First-principles data

DFT-HSE06 gives rock-salt potassium bromide (Fm-3m, cubic) (on the r2SCAN+rVV10 structure) (remark: on the structure from r²SCAN+rVV10) an electronic permittivity of 2.45. In the lab, it shows an electronic permittivity of 2.33 (NaCl type). RPBE predicts that beryllium silicate (R-3, rhombohedral) has an electronic permittivity of 2.86. DFT-HSE06 predicts that delafossite copper aluminum oxide (R-3m, rhombohedral) (on the r2SCAN structure) (remark: on the structure from r²SCAN) has an electronic permittivity of 4.58. In experiments on CuAlO2 (R-3m), the electronic permittivity is 3.6 (single crystal, along c, refractive index from interference fringes). r2SCAN0 gives β-lithium gallate an electronic permittivity of 2.88. When LiGaO2 (Pna21) is measured, the electronic permittivity is 3.05 (along a). revPBE+D3 gives oldhamite (calcium sulfide) an electronic permittivity of 5.03. DFT-PBEsol predicts that zinc-blende boron arsenide has an electronic permittivity of 9.87. r2SCAN+rVV10 gives thallium chloride (Pm-3m, cubic) an electronic permittivity of 5.17. Measurements on TlCl (Pm-3m) find an electronic permittivity of 5.1 (CsCl type, infrared reflectivity oscillator fit). r2SCANh gives alpha-BiB3O6 (C2) an electronic permittivity of 3.21. In experiments on it, the electronic permittivity is 2.9 (monoclinic, single crystal, along b, 300 K, polarized IR reflectivity).